crystal, symmetry, measured, functional, remark, cell volume per atom [Å3/atom]
GaAl2Bi3, Imm2, -, DFT-r2SCAN, -, 32
CaZnCu4, P-6m2, -, MACE-MPA-0 (machine-learned potential), -, 16
IrO2, P42/mnm, volume 10.68 Å³/atom (diffraction), DFT-PBE, -, 11
HfTi3O8, Immm, -, PBE+U+D3(BJ), -, 11
In2Bi, P-6m2, -, PET-MAD-S 1.6 (machine-learned potential), -, 29
TiMoN, Imma, -, DFT-PBEsol, -, 12
KTaO3, Amm2, "KTaO3 (Pm-3m): volume 12.69 Å³/atom (298 K, diffraction)", PW91, -, 13
AgCuAl4, Cmme, -, EAM (force field), doubtful: it relaxed to a cell whose proportions differ from the given one's by over 8%, 17
orthorhombic NiGe, Pnma, volume 13.40 Å³/atom (diffraction), MACE-MPA-0 (machine-learned potential), -, 14
LiNbO3, C2/m, "LiNbO3 (R3c): volume 10.62 Å³/atom (293 K, diffraction)", DFT (LDA), -, 11
In2Al3P2As3, Cm, -, DFT-PBE, -, 25
InI, Cmcm, volume 37.20 Å³/atom (diffraction), DFT-r2SCAN, -, 38
B20 RuGe, P213, -, SevenNet-0 (machine-learned potential), -, 15
Na, R-3m, "Na (Im-3m): volume 37.71 Å³/atom (5 K, diffraction)", DFT-PBEsol, -, 36
MgGeO3, C2/m, "MgGeO3 (C2/c): volume 10.88 Å³/atom (293 K, diffraction)", DFT-PBEsol, -, 10
Ga4TeSeS2, Cm, -, r²SCAN+D3(BJ), -, 24
PtSn4, Ccce, volume 23.39 Å³/atom (diffraction), DFT-PBEsol, -, 23
MnSe2, Pa-3, -, PET-OMat-S (machine-learned potential), not the ground state, 16
wurtzite InAs, P6_3mc, InAs (F-43m): volume 27.79 Å³/atom (diffraction), MACE-MPA-0 (machine-learned potential), -, 30
Zr5GaSn3, P6_3/mcm, volume 21.21 Å³/atom (diffraction), PET-MAD-S 1.6 (machine-learned potential), -, 21
AlGaS3, R3c, -, DFT-PBE, -, 18
Ca4Bi2O, I4/mmm, -, SevenNet-0 (machine-learned potential), -, 27
YCo3NiB, P6/mmm, -, DFT-PBEsol, -, 12
bcc Fe, Im-3m, "volume 11.76 Å³/atom (298 K, diffraction)", DFT-PBEsol, -, 11
bcc Mo, -, volume 15.58 Å³/atom (diffraction), DFT-PBE, -, 16
HfMo2Nb2C5, Imm2, -, DFT-PBE, -, 11
zinc-blende AlP, F-43m, -, DFT-PBEsol, -, 20
GeSi3, R3m, -, DFT-PBEsol, -, 21
rock-salt YAs, Fm-3m, volume 24.21 Å³/atom (diffraction), DFT-PBE, -, 25
hcp Tb, P6_3/mmc, volume 32.13 Å³/atom (diffraction), DFT-PBEsol, -, 29
NaAgBi2O6, R3, -, DFT-PBEsol, -, 14
MnFeP2S6, C2, -, rev-vdW-DF2, -, 19